Simulation summary

| Crystal | Symmetry | Theory | Volume [Å³/atom] | measured |
|---|---|---|---|---|
| tetragonal calcium titanium oxide | I4/mcm, No. 140 | SevenNet-l3i5 (machine-learned potential) | 11.5 | volume = 11.76 Å³/atom (298 K, diffraction) |